DFT results

- beta-B3Si: LDA theoretical widest gap near the Fermi level 1.393 eV, theoretical gap between filled and empty levels 1.393 eV; vs experimental value: band gap = 2.0 eV (diffuse reflectance)
- TlNiGaF6 (space group P312), neutral O interstitial, 27-atom cell: HSE06 theoretical widest gap near the Fermi level 5.777 eV, theoretical gap between filled and empty levels 5.777 eV, net spin moment of the cell 6 μB, largest spin moment on one atom 1.800 μB
- Mg6SnO8 (space group Fm-3m), S substituting for O (6-fold site), 6.25% S: PBEsol theoretical widest gap near the Fermi level 3.218 eV, theoretical gap between filled and empty levels 3.218 eV
- GaAl5N5P (space group Cm), neutral N vacancy (site 5 of 5), 36-atom cell: DD-r2SCANH theoretical widest gap near the Fermi level 1.153 eV, theoretical gap between filled and empty levels 1.153 eV, net spin moment of the cell 0.996 μB, largest spin moment on one atom 0.138 μB